ordered WSe1.5Te0.5 (#164), I at the Se position (I_{Se}) (site 1 of 3), site fraction 1/18 by PBEsol (remark: doubtful: it includes the strain energy of another functional's geometry) => ΔE_sub 1.8 eV
RuAl2 (I4/mmm), Fe substituting for Ru, under -0.5% of biaxial strain in the (001) plane, 1 in 9 by PBE (remark: doubtful: it includes the strain energy of another functional's geometry) => ΔE_sub 1.1 eV
CdI2-type HfS2, two-dimensional (2D) nanosheet, 3 ML by rev-vdW-DF2 => hole effective mass m_h* harmonically averaged over directions 0.261 m_e
Ga3NAs2 (#156), Si at the As position (Si_{As}) (site 1 of 2), site fraction 1/8 by LDA => DOS near E_F (about ±0.4 eV) 0.134 states/eV per atom
YScIn2N4 (#25) by PBE => cell volume per atom 13 Å³/atom
L21 TiFe2Sn by PET-OMat-S (machine-learned potential) => cell volume per atom 14 Å³/atom [experiment: volume = 13.96 Å³/atom (diffraction)]
ordered Sc0.5Al0.5N (#123) by PBEsol => unit-cell parameter a 3.035 angstrom, c 4.311 angstrom, crystal density 4.179 g/cc, average nearest-neighbor distance ⟨d_NN⟩ 2.146 angstrom, closest atom–atom distance 2.146 angstrom
Sb4As3Br3 (#12) by r²SCAN+D3(BJ)-ATM => DOS near E_F (about ±0.2 eV) 0.108 states/eV per atom
LiAg3Pd2H4 (Amm2), (010) surface, 6.9 Å film by PBE => work function 4.5 eV
CaAgP (#189), Cd at the Ag position (Cd_{Ag}), site fraction 1/9 by PBEsol => unit-cell parameter a 6.942 angstrom, c 4.182 angstrom, mean dopant–neighbour distance over the 12 closest atoms 3.030 angstrom, relative change in volume per atom 1.164 %
rutile VO2 (#136), (100) facet, slab thickness = 11.5 Å by PBEsol => DOS near E_F (about ±0.2 eV) 0.454 states/eV per atom, DOS spin polarization near E_F 95.39 %, largest local spin magnetic moment μ_spin 1.256 μ_B
ScInAl2N4 (Pm) by HSE06 => calculated band gap E_g 3.3 eV
HfSiC2 (#160), (11-20) facet, slab thickness = 4.9 Å by PBEsol => electron affinity χ 3.7 eV
villiaumite (NaF), neutral Na-site vacancy (V_{Na}), 32-atom supercell, F-rich conditions by PBEsol => defect formation energy 0.8 eV
V2CSi (#166), (11-20) facet, slab thickness = 5.7 Å by r²SCAN => DOS near E_F (about ±0.2 eV) 0.748 states/eV per atom
Fe4Co3NiAl8 (#221) by PBE => crystal density 5.973 g/cc, average nearest-neighbor distance ⟨d_NN⟩ 2.467 angstrom, unit-cell parameter a 5.724 angstrom, Ni–neighbour distance averaged over the 8 closest atoms 2.503 angstrom, Co–neighbour distance averaged over the 8 closest atoms 2.471 angstrom